When potassium tetrasilicate in No. 176 is calculated with BEEF-vdW, with its ensemble's spread, the ΔEf is -2.62 eV per atom. Measurements on K2Si4O9 (phase not stated) find a formation enthalpy of -4315.8 kJ/mol (298 K). We ran r2SCAN+rVV10, corrected for spin-orbit coupling on molybdenum diiodide in No. 64 and found that its ΔEf is -0.42 eV per atom. In the lab, it shows a formation enthalpy of -105 kJ/mol. When NaCaB5O6(OH)6·5H2O in No. 2 is calculated with r2SCAN, the ΔEf is -1.73 eV per atom. We ran PBEsol on BiCu3O2(SeO3)2Cl francisite and found that its ΔEf is -0.83 eV per atom. We ran rVV10 on zinc-blende BeSe in F-43m and found that its ΔEf is -0.77 eV per atom. We ran B3LYP on Ba2V2Te2O11 in No. 11 and found that its ΔEf is -2.34 eV per atom. We ran optB88-vdW on LaB6 in Pm-3m and found that its ΔEf is -0.58 eV per atom. As measured, LaB6 (Pm-3m) has a formation enthalpy of -400 kJ/mol (cubic hexaboride). We ran HSE06 on iridium trisilicide in No. 186 and found that its ΔEf is 0.07 eV per atom. We ran SCAN on vanadium(III) chloride in No. 148 and found that its ΔEf is -1.67 eV per atom. Measurements on it find a formation enthalpy of -560.66 kJ/mol (298 K). We ran r2SCAN-L on KSi2P3 in No. 15 and found that its ΔEf is -0.41 eV per atom. When CsCl-type RhGa is calculated with PBE+D3, the ΔEf is -0.72 eV per atom. In experiments on RhGa (Pm-3m), the formation enthalpy is -146.4 kJ/mol (powder, high-temperature direct synthesis calorimetry). When tin(IV) fluoride in No. 139 is calculated with BEEF-vdW, with its ensemble's spread, the ΔEf is -2.48 eV per atom. Experiment gives SnF4 (I4/mmm) a formation enthalpy of -1188 kJ/mol (298.15 K). When hexagonal lanthanum oxide is calculated with r2SCAN+D3, the ΔEf is -3.73 eV per atom. As measured, it has a formation enthalpy of -1793 kJ/mol (298 K, combustion calorimetry). We ran r2SCAN+rVV10, corrected for spin-orbit coupling on Au2HfAl in Fm-3m and found that its ΔEf is -0.55 eV per atom. We ran HSE06+D3 on Na6Si3OS8 in P21/c and found that its ΔEf is -1.36 eV per atom. We ran LAK on yttrium nickel borocarbide in No. 139 and found that its ΔEf is -0.44 eV per atom.